Formula  Space group  System  Functional  Result  expt.
ordered Sr0.75Ca0.25F2  No. 139  -  HSE06  lattice constant a 5.729 Å; lattice constant c 11.45 Å; density 4.022 g/cm³; mean distance to the nearest neighbour 2.438 Å  -
Lu2PdAg  No. 123  +0.5% [110] uniaxial strain  r2SCAN  lattice constant a 3.470 Å; lattice constant c 6.995 Å; density 11.12 g/cm³; mean distance to the nearest neighbour 2.986 Å; shortest distance from Pd to its first shell of neighbours 2.966 Å; longest distance from Pd to its first shell of neighbours 2.979 Å  -
Pb6CdSTe6  R3m  +1.5% biaxial strain in the (0001) plane  HSE06  lattice constant a 4.577 Å; lattice constant c 75.93 Å; density 7.788 g/cm³; mean distance to the nearest neighbour 3.173 Å; shortest distance from Pb to its first shell of neighbours 3.051 Å; longest distance from Pb to its first shell of neighbours 3.268 Å  -
Sc3BiSeTe5  No. 8  -  r²SCAN+rVV10  lattice constant a 20.53 Å; lattice constant b 4.113 Å; lattice constant c 7.212 Å; density 5.821 g/cm³; mean distance to the nearest neighbour 2.872 Å; β of the conventional cell 96.24 °  -
B3NP2  No. 44  +1.5% [010] uniaxial strain  r2SCAN  lattice constant a 3.009 Å; lattice constant b 9.171 Å; lattice constant c 4.228 Å; density 3.085 g/cm³; mean distance to the nearest neighbour 1.729 Å; shortest distance from B to its first shell of neighbours 1.594 Å  -
ordered Mg0.4Cd0.6S  No. 44  -  r2SCAN  lattice constant a 4.095 Å; lattice constant b 20.48 Å; lattice constant c 5.785 Å; density 3.739 g/cm³; mean distance to the nearest neighbour 2.486 Å; shortest distance from Cd to its first shell of neighbours 2.537 Å  -
InAl2PAs2  No. 44  pressure: 0.5 GPa  r2SCAN  lattice constant a 4.059 Å; lattice constant b 12.12 Å; lattice constant c 5.739 Å; density 4.112 g/cm³; mean distance to the nearest neighbour 2.420 Å; shortest distance from Al to its first shell of neighbours 2.358 Å  -
InVO4  No. 63  -  r2SCAN  lattice constant a 5.756 Å; lattice constant b 8.518 Å; lattice constant c 6.661 Å; density 4.673 g/cm³; mean distance to the nearest neighbour 1.781 Å; mean distance from V to its 4 nearest neighbours 1.721 Å  a = 5.758, b = 8.53, c = 6.587 Å (powder X-ray diffraction, on the paper's own axes); InVO4 (phase not stated): density 4.61 g/cm³ (crystalline phase)
hexagonal GaP  -  (11-20) in-plane biaxial strain of +1.5%  r2SCAN  lattice constant a 3.879 Å; lattice constant c 6.431 Å; density 4.036 g/cm³; mean distance to the nearest neighbour 2.368 Å; shortest distance from P to its first shell of neighbours 2.368 Å; longest distance from P to its first shell of neighbours 2.397 Å  GaP (P63mc): a = 3.842, c = 6.335 Å (nanostructure, synchrotron X-ray diffraction); unstrained GaP (F-43m): density 4.1297 g/cm³ (single crystal, 300 K)
SrCu2O2  No. 141  +2% [001] uniaxial strain  r2SCAN  lattice constant a 5.408 Å; lattice constant c 9.991 Å; density 5.608 g/cm³; mean distance to the nearest neighbour 1.972 Å; shortest distance from Sr to its first shell of neighbours 2.498 Å; longest distance from Sr to its first shell of neighbours 2.704 Å  unstrained SrCu2O2 (I41/amd): a = 5.469, c = 9.826 Å (powder), density 5.54 g/cm³ (single crystal, X-ray density, X-ray diffraction)
TaNb2WP4  Pmm2  -  r2SCAN  lattice constant a 3.301 Å; lattice constant b 3.320 Å; lattice constant c 11.30 Å; density 9.046 g/cm³; mean distance to the nearest neighbour 2.508 Å  -
Mg5ZnO6  P-4m2  at 3 GPa  r2SCAN  lattice constant a 5.524 Å; lattice constant c 5.515 Å; density 2.791 g/cm³; mean distance to the nearest neighbour 1.948 Å; shortest distance from Zn to its first shell of neighbours 1.971 Å; longest distance from Zn to its first shell of neighbours 1.971 Å  -
WGe  No. 198  -3% [111] uniaxial strain  PBEsol  lattice constant a 4.931 Å; density 14.22 g/cm³; mean distance to the nearest neighbour 2.482 Å; shortest distance from Ge to its first shell of neighbours 2.444 Å; longest distance from Ge to its first shell of neighbours 3.104 Å; mean transverse strain 0.866 %  -
CaHOF  No. 31  -  r2SCAN  lattice constant a 3.533 Å; lattice constant b 5.582 Å; lattice constant c 4.923 Å; density 2.603 g/cm³; mean distance to the nearest neighbour 1.531 Å; mean distance from Ca to its 6 nearest neighbours 2.324 Å  -
wurtzite-derived BeSiN2  -  (001) in-plane biaxial strain of -1.6%  r2SCAN  lattice constant a 4.891 Å; lattice constant b 5.650 Å; lattice constant c 4.694 Å; density 3.334 g/cm³; mean distance to the nearest neighbour 1.725 Å; shortest distance from Be to its first shell of neighbours 1.734 Å  BeSiN2 (Pna21): a = 2.869, c = 4.668 Å (mean value; basic cell, superstructure ignored, on the paper's own axes); unstrained BeSiN2 (Pna21): density 3.24 g/cm³ (298 K, X-ray)
2H-WSe2  -  -  r²SCAN+D3(BJ)  lattice constant a 3.299 Å; lattice constant c 13.08 Å; density 9.208 g/cm³; mean distance to the nearest neighbour 2.530 Å; shortest distance from Se to its first shell of neighbours 2.530 Å; longest distance from Se to its first shell of neighbours 2.530 Å  a = 3.286 Å (2H), density 9.2 g/cm³
CoMo3  No. 71  +1% [001] uniaxial strain  r2SCAN  lattice constant a 3.129 Å; lattice constant b 4.327 Å; lattice constant c 8.711 Å; density 9.767 g/cm³; mean distance to the nearest neighbour 2.654 Å; shortest distance from Co to its first shell of neighbours 2.670 Å  -
Ta3W2Mo  No. 10  -  r2SCAN  lattice constant a 2.820 Å; lattice constant b 4.566 Å; lattice constant c 7.823 Å; density 16.59 g/cm³; mean distance to the nearest neighbour 2.714 Å; β of the conventional cell 90.94 °  -
CaPb2SnTe4  No. 123  (001) in-plane biaxial strain of +2.4%  r2SCAN  lattice constant a 4.675 Å; lattice constant c 12.96 Å; density 6.355 g/cm³; mean distance to the nearest neighbour 3.237 Å; shortest distance from Ca to its first shell of neighbours 3.234 Å; longest distance from Ca to its first shell of neighbours 3.306 Å  -
ZnInAsSe  No. 160  (0001) in-plane biaxial strain of +1%  HSE06  lattice constant a 4.243 Å; lattice constant c 20.29 Å; density 5.260 g/cm³; mean distance to the nearest neighbour 2.517 Å; shortest distance from As to its first shell of neighbours 2.447 Å; longest distance from As to its first shell of neighbours 2.598 Å  -
MgNiP  No. 139  -  r2SCAN  lattice constant a 3.773 Å; lattice constant c 11.76 Å; density 4.521 g/cm³; mean distance to the nearest neighbour 2.433 Å  -
Cs2HgGeSe4  I-42m  -3.6% uniaxial strain along [110]  r2SCAN  lattice constant a 8.585 Å; lattice constant c 7.142 Å; density 5.404 g/cm³; mean distance to the nearest neighbour 2.728 Å; shortest distance from Hg to its first shell of neighbours 2.736 Å; longest distance from Hg to its first shell of neighbours 2.741 Å  -
LaRh2Zn3  No. 191  -  r2SCAN  lattice constant a 5.421 Å; lattice constant c 4.110 Å; density 8.586 g/cm³; mean distance to the nearest neighbour 2.674 Å  -
ordered Sn0.125Ge0.125Si0.75  No. 111  (001) in-plane biaxial strain of -2.4%  r2SCAN  lattice constant a 5.470 Å; lattice constant c 5.711 Å; density 3.497 g/cm³; mean distance to the nearest neighbour 2.381 Å; shortest distance from Ge to its first shell of neighbours 2.399 Å; longest distance from Ge to its first shell of neighbours 2.399 Å  -